Computed values

1. BaAlGe (space group #187): WC V/N 27.7 Å³ per atom
2. Hf₂Mn₆B (space group #225): PET-OMat-S (machine-learned potential) V/N 13.0 Å³ per atom
3. ScVTa2O8 (space group P2), +3% biaxial strain in the (001) plane: PBEsol V/N 11.5 Å³ per atom
4. MgCdMn₂Te₄ (space group #160): HSE06 (remark: not the ground state) V/N 33.8 Å³ per atom
5. Ga₈TeSe₄S₃ (space group #156), (0001)-plane biaxial strain: -2.4%: r2SCAN+D3(BJ) V/N 23.2 Å³ per atom
6. Fe₂Al₃Sn (space group #227): PBEsol V/N 14.6 Å³ per atom
7. RuCo₅ (space group #189): HSE12 (remark: doubtful: the cell isn't fully relaxed) V/N 12.5 Å³ per atom
8. Be₂Hg₃SSe₄ (space group #160): MACE-MPA-0 (machine-learned potential) V/N 24.2 Å³ per atom
9. KLaSn₂O₆ (space group #123), uniaxially strained by +1.2% along [100]: PBEsol V/N 13.5 Å³ per atom
10. CuInSe₂ (space group #65), ordered P2/m structure with 67% unlike-atom pairs: PET-OMat-S (machine-learned potential) V/N 22.2 Å³ per atom; vs experiment: CuInSe2 (I-42d): volume = 24.29 Å³/atom (diffraction)
11. SrB₂PtO₆ (space group #148): BEEF-vdW V/N 12.0 Å³ per atom
12. In₄N₂PAs (space group #8): PBEsol V/N 20.6 Å³ per atom